DFT results

Within r²SCAN, CoCr2O4 (F-43m) (-2.25% biaxial strain in the (111) plane, other dimensions held) is found to have a magnetic moment per atom of 0.86 μ_B/atom. When unstrained CoCr2O4 (normal cubic spinel, Fd-3m) is measured, the saturation moment per atom is 0.01143 μB (single crystal, magnetometry).
Within GW (G₀W₀@PBE), Ga2PAs (Pmn21) (+2% biaxial strain in the (001) plane) is found to have a calculated smallest valence-to-conduction band gap at the same k-point of 1.578 eV. Experiment gives GaP0.5As0.5 (alloy, F-43m) a smallest direct gap of 2.04 eV (polycrystal, 1e+17 carriers per cm³, 300 K, electroreflectance).
PtTe2 (platinum ditelluride) (P-3m1) was studied in LDA, where its ρλ figure of merit for c-axis transport equals 16.82 10⁻¹⁶ Ω m².
A 2D sheet of Tl2O (thallium(I) oxide) (in-plane strain: -3%, biaxial) was studied in PBE+SOC, where its calculated smallest valence-to-conduction band gap at the same k-point equals 0.775 eV.
Within GGA-PBEsol, Hf4GaAlC2 (P-6m2) is found to have a volume of 16.1 Å³ per atom.
Within GGA-PBE, β-quartz silica is found to have a lowest Γ-point phonon frequency excluding acoustic modes (imaginary reported as negative) of -55.23 cm⁻¹.
Within GGA-PBEsol, GaAl2As3 (Cmcm) (2 GPa) is found to have a N(E) within ~0.4 eV of EF of 0.371 states/eV per atom.
Within vdW-DF-cx, Zr2CN (P4/mmm) (uniaxially strained by +0.75% along [100]) is found to have a volume of 12.4 Å³ per atom.
Within LDA, β-Si3N4 (P63/m) (+3% biaxial strain in the (11-20) plane, other dimensions held) is found to have a hole effective mass mh* harmonically averaged over directions of 0.989 m₀.
MnFeNi6 (Fm-3m) was studied in MACE-MPA-0 (machine-learned potential) (remark: without LO-TO splitting), where its ω_max(Γ) equals 292 cm⁻¹.
Within AM05, TaSi5C6 (P3m1) (+3% isotropic strain within the (0001) plane) is found to have a N(E) within ~0.4 eV of EF of 0.169 states/eV per atom.
Within MACE-MPA-0 (machine-learned potential), Hf2SnGeO8 (Cmmm) (-0.5% isotropic strain within the (001) plane) is found to have a volume of 11.8 Å³ per atom.
CuMnSb (I-4m2) was studied in LDA, where its enthalpy of formation equals 0.27 eV/atom.
Within PBE+D3(BJ), InGa3Se2S2 (P3m1) (6 GPa) is found to have an a-axis lattice constant of 3.628 angstrom, a lattice parameter c of 14.97 angstrom, a calculated density of 5.313 g/cm³, a mean nearest-neighbour distance of 2.405 angstrom, a minimum first-shell distance around In of 2.464 angstrom and a distance from In to its farthest first-shell neighbor of 2.554 angstrom.
Within PBE+SOC, KBiTi2O6 (Fm-3m) (6 GPa) is found to have a volume of 11.7 Å³ per atom.
Within PET-OMAD-S (machine-learned potential), CdLu2S4 (Fd-3m) is found to have a volume of 23.5 Å³ per atom. When CdLu2S4 (Fd-3m) is measured, the volume is 23.41 Å³/atom (diffraction).
TiSiO4 (titanium orthosilicate) (Cmmm) (-0.8% isotropic strain within the (010) plane) was studied in PET-OMat-S (machine-learned potential), where its E_strain equals 2.815 meV/atom and its average of the two in-plane principal stresses (tension taken as positive) equals -6.126 GPa.
Within GGA-PBEsol, ZrVO4 (P-4m2) is found to have a calculated band gap of 0.00 eV.
NaReO4 (I41/a) was studied in r²SCAN, where its hole effective mass mh* harmonically averaged over directions equals 2.966 m₀, its modulus of rigidity (Hill average) equals 16.03 GPa, its Hill-averaged Young's modulus equals 41.28 GPa, its elastic modulus C11 equals 56.64 GPa and its elastic modulus C12 equals 13.50 GPa.
HfAs (Fm-3m) was studied in GGA-PBE, where its calculated density equals 10.53 g/cm³, its mean nearest-neighbour distance equals 2.714 angstrom, its a-axis lattice constant equals 5.427 angstrom and its average distance from the As site to its 6 nearest neighbors equals 2.714 angstrom.
Within MACE-MPA-0 (machine-learned potential), TaNb2VO10 (P-4) (remark: doubtful) is found to have an elastic modulus C44 of 27.75 GPa, a Poisson's ratio (Voigt–Reuss–Hill average) of 0.282, an isotropic aggregate VP of 5.088 km s⁻¹, a shear sound speed (polycrystalline) of 2.804 km s⁻¹ and a Debye temperature ΘD from the average sound velocity of 380.1 K.
MgSn5O6 (P4mm) was studied in LDA, where its calculated smallest valence-to-conduction band gap at the same k-point equals 1.435 eV.
Within GGA-PBEsol, K2MnS2 (Ibam) (-0.8% uniaxial strain along [100]) is found to have an a-axis lattice constant of 6.733 angstrom, a b of 12.56 angstrom, a lattice parameter c of 6.187 angstrom, a calculated density of 2.505 g/cm³, a mean nearest-neighbour distance of 2.699 angstrom and a minimum first-shell distance around S of 2.404 angstrom. In experiments on K2MnS2 (Ibam), a = 6.932, b = 12.636, c = 6.179 Å (diffraction, on the paper's own axes).
LiAgCl2 (P4/mmm) was studied in PET-OMat-S (machine-learned potential), where its K0 equals 35 GPa.
rock-salt zirconium carbide (uniaxially strained by +3% along [001]) was studied in RPBE, where its N(E) within ~0.2 eV of EF equals 0.155 states/eV per atom, its average vF equals 5.506 10⁵ m/s, its E_strain equals 13.48 meV/atom and its uniaxial stress (tension positive) equals 10.54 GPa.
Within r²SCAN, Mg4WSiO8 (P3m1) is found to have a calculated band gap of 0.00 eV.
TiPtSi2 (Pmmm) (ε = -3.6% along [010], all other strain components zero) was studied in GGA-PBEsol, where its N(E) within ~0.4 eV of EF equals 0.542 states/eV per atom and its uniaxial stress (tension positive) equals -9.212 GPa.
Within optB88-vdW, SnPbSi6 (R3m) (-1.5% isotropic strain within the (0001) plane) is found to have an E_strain of 5.395 meV/atom and an average of the two in-plane principal stresses (tension taken as positive) of -2.449 GPa.
Within PET-OMat-S (machine-learned potential), Al2B3As5 (R3m) is found to have an enthalpy of formation of 0.00 eV/atom.
InGa3P4 (P-4m2) was studied in GGA-PBEsol, where its modulus of rigidity (Hill average) equals 46.20 GPa, its Hill-averaged Young's modulus equals 116.2 GPa, its elastic modulus C11 equals 149.5 GPa, its elastic modulus C12 equals 29.81 GPa and its elastic modulus C13 equals 58.49 GPa.
Nb3AsP2 (Cm) was studied in GGA-PBEsol, where its a-axis lattice constant equals 11.87 angstrom, its b equals 3.356 angstrom, its lattice parameter c equals 10.09 angstrom, its calculated density equals 7.160 g/cm³, its mean nearest-neighbour distance equals 2.528 angstrom and its conventional unit cell angle β equals 106.4 degrees.
PtNi3GeSi3 (Pm) (uniaxially strained by +2% along [100]) was studied in GGA-PBEsol, where its a-axis lattice constant equals 5.337 angstrom, its b equals 3.408 angstrom, its lattice parameter c equals 5.714 angstrom, its calculated density equals 8.435 g/cm³, its mean nearest-neighbour distance equals 2.322 angstrom and its minimum first-shell distance around Ni equals 2.242 angstrom.